Na4TiSe4 (C2/c): theory against experiment

### Volume
| source | value | notes |
|---|---|---|
| r2SCAN+rVV10 | 24.83 Å³/atom | calculated |
| expt. | 25.60 Å³/atom | diffraction |